formula	space group	case	theory	remark	result	lab value
Sr2NiTeO6	I4/m	-	PBE+U	-	cell length a 5.615 Å; lattice constant c 8.136 Å	-
GeSi5	C2/m	-	DFT-PBEsol	-	cell length a 6.678 Å; lattice constant b 11.57 Å; lattice constant c 6.374 Å; calculated density 2.873 g/cm^3; average nearest-neighbor distance 2.357 Å; ∠(a, c) of the conventional cell 90.02 deg	-
La2Mn9Ru5	I-42m	-	DFT-PBE	-	cell length a 6.207 Å; lattice constant c 13.45 Å	-
In3SbS2Se4	Cm	-	PBE+D3(BJ)	-	cell length a 6.907 Å; lattice constant b 3.919 Å; lattice constant c 18.56 Å; calculated density 5.596 g/cm^3; average nearest-neighbor distance 2.655 Å; ∠(a, c) of the conventional cell 90.42 deg	-
SmPd2Ga2	I4/mmm	ε_biax = +1% in the (110) plane	DFT (LDA)	-	cell length a 4.060 Å; lattice constant c 10.93 Å; calculated density 9.271 g/cm^3; average nearest-neighbor distance 2.615 Å; smallest first-neighbour distance of palladium 2.488 Å; maximum first-shell bond length around palladium 2.488 Å	unstrained SmPd2Ga2 (I4/mmm): a = 4.217, c = 10.414 Å (298 K, diffraction)
Cd4Zn2S3Se3	P3m1	-	DFT-r2SCAN	-	cell length a 4.124 Å; lattice constant c 20.48 Å; calculated density 5.028 g/cm^3; average nearest-neighbor distance 2.485 Å	-
GaBNSb	Pmm2	pressurized to 3 GPa	rev-vdW-DF2	-	cell length a 2.680 Å; lattice constant b 3.083 Å; lattice constant c 7.608 Å; calculated density 5.715 g/cm^3; average nearest-neighbor distance 1.915 Å; smallest first-neighbour distance of antimony 2.531 Å	-
hcp zinc	P6_3/mmc	ε_biax = +1.5% in the (11-20) plane	DFT-PBEsol	-	cell length a 2.635 Å; lattice constant c 4.843 Å; calculated density 7.533 g/cm^3; average nearest-neighbor distance 2.595 Å; smallest first-neighbour distance of zinc 2.595 Å; maximum first-shell bond length around zinc 2.868 Å	unstrained Zn (distorted hcp, P63/mmc): density = 7.13 g/cm³; unstrained Zn (hcp, P63/mmc): a = 2.66, c = 4.94 Å (298 K)
ordered In0.8Ga0.2Sb	I-4m2	-	DFT-PBE	-	cell length a 4.638 Å; lattice constant c 32.71 Å; calculated density 5.369 g/cm^3; average nearest-neighbor distance 2.826 Å	-
ordered Si0.5Ge0.5	Cm	-	DFT (LDA)	-	cell length a 14.47 Å; lattice constant b 3.886 Å; lattice constant c 9.283 Å; calculated density 3.998 g/cm^3; average nearest-neighbor distance 2.365 Å; ∠(a, c) of the conventional cell 106.0 deg	-
CdZnO2	P3m1	-1% uniaxial strain along [0001]	DFT-PBEsol	-	cell length a 3.388 Å; lattice constant c 5.574 Å; calculated density 6.289 g/cm^3; average nearest-neighbor distance 2.014 Å; smallest first-neighbour distance of zinc 1.936 Å; maximum first-shell bond length around zinc 2.031 Å	-
MnP-type nickel monosilicide	-	pressurized to 15 GPa	DFT-PBEsol	-	cell length a 4.982 Å; lattice constant b 3.324 Å; lattice constant c 5.311 Å; calculated density 6.554 g/cm^3; average nearest-neighbor distance 2.229 Å; smallest first-neighbour distance of silicon 2.229 Å	NiSi (Pnma): a = 5.182, b = 3.334, c = 5.619 Å (powder X-ray diffraction, on the paper's own axes); NiSi (Pnma) at ambient pressure: density = 5.927 g/cm³ (X-ray)
Co3O4	Fd-3m	-1.5% biaxial strain in the (111) plane	DFT-PBEsol	not the ground state	cell length a 7.943 Å; calculated density 6.387 g/cm^3; average nearest-neighbor distance 1.887 Å; smallest first-neighbour distance of cobalt 1.885 Å; maximum first-shell bond length around cobalt 1.899 Å; out-of-plane strain ε⊥ for the (111) orientation 1.524 %	unstrained Co3O4 (spinel, Fd-3m): a = 8.085 Å, density = 6.07 g/cm³
ordered Sr0.5Ca1.5FeO3	Cm	-	PBE+U	-	cell length a 13.11 Å; lattice constant b 3.871 Å; lattice constant c 6.821 Å; ∠(a, c) of the conventional cell 104.3 deg	-
cubic lanthanum aluminate	Pm-3m	ε_biax = +1% in the (111) plane	DFT-PBE	-	cell length a 3.839 Å; calculated density 6.278 g/cm^3; average nearest-neighbor distance 2.076 Å; smallest first-neighbour distance of lanthanum 2.701 Å; maximum first-shell bond length around lanthanum 2.728 Å; out-of-plane strain ε⊥ for the (111) orientation -0.468 %	unstrained LaAlO3 (cubic, Pm-3m): a = 3.792 Å (cubic cell); unstrained LaAlO3 (rhombohedral perovskite, R-3c): density = 6.51 g/cm³
CrMnSTe	P3m1	-	DFT-PBEsol	-	cell length a 3.572 Å; lattice constant c 6.189 Å; calculated density 6.473 g/cm^3; average nearest-neighbor distance 2.497 Å	-
BaCaAl7Ga	P2	-	DFT-PBE	-	cell length a 6.326 Å; lattice constant b 6.352 Å; lattice constant c 6.425 Å; calculated density 3.208 g/cm^3; average nearest-neighbor distance 2.806 Å; ∠(a, c) of the conventional cell 119.1 deg	-
ordered Ba0.5Sr0.5Ga2Te4	C2	-0.75% uniaxial strain parallel to [001]	DFT-PBEsol	-	cell length a 10.63 Å; lattice constant b 8.310 Å; lattice constant c 10.54 Å; calculated density 5.571 g/cm^3; average nearest-neighbor distance 2.757 Å; smallest first-neighbour distance of gallium 2.640 Å	-
La2MnFeSi2	P-4m2	-	DFT-PBEsol	-	cell length a 4.054 Å; lattice constant c 7.096 Å; calculated density 6.333 g/cm^3; average nearest-neighbor distance 2.570 Å	-
HgZn2Sn	F-43m	-	DFT-PBEsol	-	cell length a 6.863 Å; calculated density 9.246 g/cm^3; average nearest-neighbor distance 2.972 Å	-
Li4Nb3Mn3Te2O16	Cm	-2.4% uniaxial strain parallel to [010]	DFT-r2SCAN	not the ground state	cell length a 11.04 Å; lattice constant b 5.883 Å; lattice constant c 10.53 Å; calculated density 4.772 g/cm^3; average nearest-neighbor distance 1.935 Å; smallest first-neighbour distance of manganese 2.056 Å	-
Ca2TiSiO6	Fm-3m	-	DFT-PBE	-	cell length a 7.484 Å; calculated density 3.994 g/cm^3; average nearest-neighbor distance 1.980 Å; smallest first-neighbour distance of titanium 1.949 Å; maximum first-shell bond length around titanium 1.949 Å	a = 7.41 Å (298 K, synchrotron powder X-ray diffraction)
CsGaOSe	Pmm2	pressurized to 1.5 GPa	DFT-PBEsol	-	cell length a 3.376 Å; lattice constant b 3.959 Å; lattice constant c 7.224 Å; calculated density 5.119 g/cm^3; average nearest-neighbor distance 2.269 Å; smallest first-neighbour distance of selenium 2.405 Å	-
In2PAs	R3m	-	DFT-PBEsol	-	cell length a 4.231 Å; lattice constant c 41.48 Å; calculated density 5.198 g/cm^3; average nearest-neighbor distance 2.576 Å	-
SnGeO3	C2/m	ε_biax = -0.75% in the (001) plane	r2SCAN+D3(BJ)	-	cell length a 13.93 Å; lattice constant b 2.951 Å; lattice constant c 7.451 Å; calculated density 5.874 g/cm^3; average nearest-neighbor distance 1.927 Å; smallest first-neighbour distance of tin 2.099 Å	-
BaMnC2O6	R-3c	-	PBE+U	-	cell length a 5.134 Å; lattice constant c 35.46 Å	-
HfZr5N6	P-6m2	-	DFT-r2SCAN	-	cell length a 3.177 Å; lattice constant c 16.44 Å; calculated density 8.303 g/cm^3; average nearest-neighbor distance 2.285 Å	-
ordered Cd0.8Hg0.2Se	P3m1	ε_biax = +2.4% in the (0001) plane	DFT-r2SCAN	-	cell length a 4.456 Å; lattice constant c 34.71 Å; calculated density 5.815 g/cm^3; average nearest-neighbor distance 2.679 Å; smallest first-neighbour distance of selenium 2.674 Å; maximum first-shell bond length around selenium 2.703 Å	-
ordered Ga0.625Al0.375Se	P3m1	-	r2SCAN+D3(BJ)	-	cell length a 3.750 Å; lattice constant c 32.38 Å; calculated density 4.470 g/cm^3; average nearest-neighbor distance 2.448 Å; smallest first-neighbour distance of aluminum 2.439 Å; maximum first-shell bond length around aluminum 2.483 Å	-
TaNbCN	P-6m2	ε_biax = -2% in the (0001) plane	DFT-PBEsol	-	cell length a 2.918 Å; lattice constant c 11.49 Å; calculated density 11.76 g/cm^3; average nearest-neighbor distance 2.195 Å; smallest first-neighbour distance of niobium 2.195 Å; maximum first-shell bond length around niobium 2.237 Å	-
HfSn3Se8	P-4m2	pressurized to 4 GPa	PBE+D3(BJ)	-	cell length a 4.442 Å; lattice constant c 14.69 Å; calculated density 6.682 g/cm^3; average nearest-neighbor distance 2.609 Å; smallest first-neighbour distance of selenium 2.554 Å; maximum first-shell bond length around selenium 2.644 Å	-
WNb2VO8	Pm	+3% uniaxial strain along [100]	DFT-PBEsol	-	cell length a 4.962 Å; lattice constant b 2.840 Å; lattice constant c 9.445 Å; calculated density 6.844 g/cm^3; average nearest-neighbor distance 1.976 Å; smallest first-neighbour distance of oxygen 1.910 Å	-